Simulation summary

compound & space group & system & functional & remark & result & experimental value \\
\hline
Cs2O (11-20) surface & R-3m & 12.8 Å thick layer & r2SCAN & - & E_vac − E_VBM 1.95 eV & - \\
CdTe & - & (110) film, about 14 Å thick, with S for the outermost Te & PBEsol & - & conduction band minimum below the vacuum level 4.53 eV & - \\
BiSbSeTe2 & R3m & 2D sheet, 1L & revPBE+D3(BJ) & doubtful: it includes the strain energy of another functional's geometry & formation energy -0.12 eV per atom & - \\
TiSiC2 & P3m1 & - & PBEsol & - & formation energy -0.11 eV per atom & - \\
Li2Si & R-3m & neutral Si vacancy, 24-atom cell, Si-rich & PET-OMat-S (machine-learned potential) & - & ΔEf 0.93 eV & - \\
2H-WTe2 & - & - & rVV10 & - & volume 26.6 Å³/atom & - \\
Pt2Si (101) surface & I4/mmm & 9.8 Å thick layer & PBE & - & E_vac − EF 4.93 eV & Pt2Si (I4/mmm): work function 5.17 eV (photoemission in ultrahigh vacuum) \\
ordered In0.6Al0.4As & Imm2 & - & PET-OMAD-S+D3(BJ) (machine-learned potential) & - & formation energy -0.21 eV per atom & - \\
Si6SnGe5 & P31m & - & r2SCAN & - & computed Eg 0.49 eV & - \\
ReW2NbS8 & Pmm2 & - & r2SCAN+D3(BJ) & - & lattice parameter a 3.235 Å; b-axis length 12.00 Å; unit-cell parameter c 5.549 Å & - \\
ordered CdS0.75Te0.25 (11-20) surface & R-3m & 9.7 Å thick layer & PBEsol & - & DOS near EF (about ±0.2 eV) 0.209 states/eV per atom & - \\
NbHfC2 (11-20) surface & R-3m & 8.0 Å thick layer & PBE & - & computed Eg 0.00 eV & - \\
Al3Ga3N5P & P3m1 & neutral N monovacancy (site 5 of 5), 36-atom supercell, referenced to the pure elements & SCAN & doubtful: it includes the strain energy of another functional's geometry & ΔEf 3.81 eV & - \\
AlAu & P21/m & - & PBE & - & lattice parameter a 6.426 Å; b-axis length 3.379 Å; unit-cell parameter c 6.472 Å; calculated density 10.60 g cm⁻³; average nearest-neighbor distance ⟨dNN⟩ 2.626 Å; conventional unit cell angle β 92.49 deg & density 11 g/cm³ (distorted MnP (B31) type, X-ray density, Guinier X-ray diffraction) \\
MoN & P63/mmc & In-on-Mo substitution (site 2 of 2), 1-in-16 replacement & PBE & - & lattice parameter a 2.869 Å; unit-cell parameter c 11.57 Å; ⟨d⟩ from the doped site to its 6 NNs 2.367 Å; relative change in volume per atom 2.004 % & - \\
LaCuOSe & P4/nmm & (100) surface, 8.0 Å film & vdW-DF-C09 & - & conduction band minimum below the vacuum level 2.27 eV & - \\
AlFeBi2O6 & R3 & Pb-on-Fe substitution, 1-in-4 replacement & PBEsol & not the ground state & cell spin magnetic moment 14 μB; largest local magnetic moment (spin contribution) 3.833 μB & - \\
Zr3Al & P63/mmc & (0001) surface, 7.5 Å film & AM05 & - & E_vac − EF 3.50 eV & - \\
Ca2N & R-3m & (11-20) surface, 8.9 Å film & r2SCAN & - & E_vac − EF 2.26 eV & Ca2N (R-3m): work function 3.5 eV (photoemission) \\
AlSb & - & Sn-on-Sb substitution in a sheet, 1-in-18 replacement & PBEsol & - & lattice parameter a 3.370 Å; thickness between the outermost atoms 6.505 Å; ⟨d⟩ from the doped site to its 3 NNs 2.984 Å; change in the in-plane area per atom -2.600 % & - \\
Ba2HfNbO6 & P4/mmm & neutral O interstitial, 30-atom cell & PBEsol & - & DOS near EF (about ±0.4 eV) 0.064 states/eV per atom & - \\
ordered In0.5Al0.5P0.25As0.75 (010) surface & Cm & 10.3 Å thick layer & PBE0@PBE & - & computed Eg 2.13 eV & - \\
MoGeSi & I4mm & Ga-on-Si substitution, 1-in-9 replacement & MACE-MPA-0 (machine-learned potential) & - & energy of substitution 0.61 eV & - \\
Bi2Sb2Se3Te3 & Cm & (010) surface, 8.4 Å film & PBE & - & conduction band minimum below the vacuum level 4.07 eV & - \\